DFT results

Compound; Space group; Case; Method; Remark; Result; observed
hexagonal-diamond germanium; -; -; HSE06; -; theoretical minimum direct band gap 0.389 eV; -
WMoO6; P4/nmm; -; B3LYP; -; "theoretical largest energy gap near the Fermi level 1.618 eV; theoretical ε(lowest unoccupied) − ε(highest occupied) 1.618 eV"; -
Ga5Al2As3Sb4; R3m; -; PET-OMat-S (machine-learned potential); -; ΔE_f -0.20 eV/atom; -
NbW3TeS3Se4; -; sheet; PBEsol; doubtful; work function φ 5.58 eV; -
SnSi3Ge4; R3m; substitutional In impurity at the Sn site (In(Sn)), 1 in 4; PBE; doubtful: it includes the strain energy of another functional's geometry; energy of substitution 0.14 eV; -
LaPt2Si2; P4/nmm; -; r2SCAN; -; DOS near E_F (about ±0.4 eV) 0.455 states/eV per atom; -
Sr3CrN3; P63/m; -; PBE; -; "a 7.827 Å; unit-cell parameter c 5.252 Å"; a = 7.724, c = 5.249 Å (single crystal, single-crystal X-ray diffraction)
La2SSe2; P-6m2; -; PBEsol; -; theoretical band gap E_g 0.92 eV; -
zinc-blende gallium arsenide(110) surface; -; 6.0 Å film; PBEsol; -; specific surface energy 0.73 J/m^2; surface energy 0.86 J/m² (zinc-blende, (110) face)
Ti2PtNiGe2; R3m; -; PBEsol; -; "a 4.070 Å; unit-cell parameter c 20.01 Å; ρ_calc 8.587 g/cm^3; mean NN distance 2.444 Å; minimum distance between any two atoms 2.399 Å"; -
Mg2ZnO3; P2/m; -; r2SCAN; -; "a 5.175 Å; unit cell dimension b 2.991 Å; unit-cell parameter c 7.320 Å"; -
Mo3TlTe3; P63/m; substitutional In impurity at the Tl site (In(Tl)), 1 in 4; LDA; doubtful: it includes the strain energy of another functional's geometry; energy of substitution 0.27 eV; -
LaNiSi; I41md; substitutional Co impurity at the Ni site (Co(Ni)), under -1.5% of biaxial strain in the (001) plane (on the ordered crystal's own axes), 1 in 10; MACE-MPA-0 (machine-learned potential); -; energy of substitution 0.46 eV; -
WMoSeTe3; C2/m; -; rev-vdW-DF2; -; volume 24.3 Å³ per atom; -
Cs2InAlBr4Cl2; I4/mmm; -; SevenNet-0+D3(BJ) (machine-learned potential); doubtful: the cell and its end members may not have kept one structure; excess enthalpy over a mechanical mixture of Fm-3m Cs2InAlBr6 and Fm-3m Cs2InAlCl6 1.880 meV atom⁻¹; -
Mg6O4SeS; P-3m1; substitutional P impurity at the S site (P(S)), 1 in 4; PBEsol; -; "a 3.232 Å; unit-cell parameter c 16.28 Å; average distance from the dopant site to its 6 nearest neighbors 2.463 Å; relative change in volume per atom 0.076 %"; -
MgI2; -; sheet; PBEsol; -; E_vac − E_CBM 2.77 eV; -
MoSSe; Cm; sheet, 3 layers; r²SCAN+D3(BJ); doubtful; E_vac − E_CBM 4.30 eV; -
tantalum diboride; Cmmm; -; PBE; -; "DOS near E_F (about ±0.4 eV) 0.331 states/eV per atom; ħω_p (directional average) 8.995 eV; (ρλ)_avg over directions 5.926 10⁻¹⁶ Ω m²"; -
LiAg3Br4; C2/m; -; PBE; -; volume 24.2 Å³ per atom; -
TlGaPAs(11-20) surface; R3m; 6.2 Å film; PBEsol; -; specific surface energy 0.58 J/m^2; -
Mg3ZnO4(110) surface; P4/mmm; 4.3 Å film; PBE; -; theoretical band gap E_g 2.24 eV; -
WNb(010) surface; Cmmm; 9.1 Å film; PBE; -; specific surface energy 2.64 J/m^2; -
FeAl2B6; C2/m; neutral B vacancy (V(B)) (site 2 of 3), 27-atom cell, from the pure elements; PBEsol; -; energy of formation 1.89 eV; -